Calculated properties

SnPbGe3Si3 (Pm) was studied in HSE06, where its volume equals 24.9 Å³/atom.
SnGeO4 (I-4m2) (at 20 GPa) was studied in rigid-ion Morse (force field), where its volume equals 10.7 Å³/atom.
Within PBEsol, Zr2Cu4ZnAl (P-3m1) is found to have a volume of 14.9 Å³/atom.
Within SCAN, scheelite-type calcium molybdenum oxide (I41/a) ((001) plane strained biaxially by -2%) is found to have a volume of 12.5 Å³/atom. Measurements on unstrained CaMoO4 (I41/a) find a volume of 12.98 Å³/atom (diffraction).
Cs2Ag2TiTe4 (C222) was studied in PBEsol, where its volume equals 34.2 Å³/atom.
Within r2SCAN-L, Al4CoNi (P2/m) is found to have a volume of 12.7 Å³/atom.
Within r²SCAN, epsilon-Ti2N (P42/mnm) is found to have a volume of 12.3 Å³/atom. Experimentally, it has a volume of 12.37 Å³/atom (diffraction).
Cs2HgGeSe4 (I-4) was studied in PBEsol, where its volume equals 33.5 Å³/atom.
Within HSE06, LaGaOSe2 (Pca21) is found to have a volume of 22.0 Å³/atom.
Within SevenNet-l3i5 (machine-learned potential), TiTaCu (P4/nmm) is found to have a volume of 15.9 Å³/atom.
Within HSE06, AgIn4 (C2/m) is found to have a volume of 24.3 Å³/atom.
Within TM, ZrHfRu2 (P4/mmm) is found to have a volume of 16.9 Å³/atom.
InGa (P-6m2) was studied in WC, where its volume equals 22.1 Å³/atom.
Within rVV10, V4Se4Br3Cl (Cm) is found to have a volume of 23.1 Å³/atom.
Within BLYP, Cu2ZnSiS2Se2 (Fmm2) ((001) plane strained biaxially by -3%) is found to have a volume of 20.7 Å³/atom.
Zn2Si (Fm-3m) was studied in LDA, where its volume equals 15.9 Å³/atom.
Within r²SCAN, Hf2TiAu9 (P-3m1) is found to have a volume of 18.2 Å³/atom.
Sc2InYN4 (P4mm) was studied in HSE06, where its volume equals 12.5 Å³/atom.
TaNbW2C2 (P3m1) was studied in TPSS, where its volume equals 13.2 Å³/atom.
NaGaPH (P3m1) was studied in LDA, where its volume equals 16.4 Å³/atom.
FrRbAg2Se2 (C2/m) was studied in HISS, where its volume equals 31.7 Å³/atom.
La2Rh3Ge (R-3m) was studied in HSEsol, where its volume equals 18.3 Å³/atom.
Within rVV10, Sb4Se3 (Pnma) is found to have a volume of 32.8 Å³/atom.
OsTl2 (I4/mmm) was studied in r²SCAN, where its volume equals 22.0 Å³/atom.
3R-MoSe2 (R3m) (-1% uniaxial strain along [11-20]) was studied in LDA, where its volume equals 19.5 Å³/atom.
Within HSE06, Ba2IrZnO6 (Fm-3m) (at 6 GPa) (remark: not the ground state) is found to have a volume of 12.7 Å³/atom.
Within PET-MAD-S 1.6+D3(BJ) (machine-learned potential), Cd3Zn3SeTe5 (P3m1) (uniaxial strain ∥ [0001]: +3%) is found to have a volume of 30.6 Å³/atom.
Within HSE06, Rb2WO2F4 (C2/m) is found to have a volume of 17.5 Å³/atom.
Within r2SCANh, ScInPbCl6 (P312) is found to have a volume of 32.0 Å³/atom.
Within GFN1-xTB (tight binding), Al4PAs2Sb (P-4m2) is found to have a volume of 22.4 Å³/atom.
Within PET-OMAD-S (machine-learned potential), CaGa2O4 (Fd-3m) is found to have a volume of 11.7 Å³/atom. Experiment gives CaGa2O4 (P21/c) a volume of 13.29 Å³/atom (diffraction).
3R-tungsten(IV) sulfide (R3m) (2 GPa) was studied in HSE06+D3(BJ), where its volume equals 16.2 Å³/atom. Measurements on WS2 (R3m) at ambient pressure find a volume of 17.74 Å³/atom (diffraction).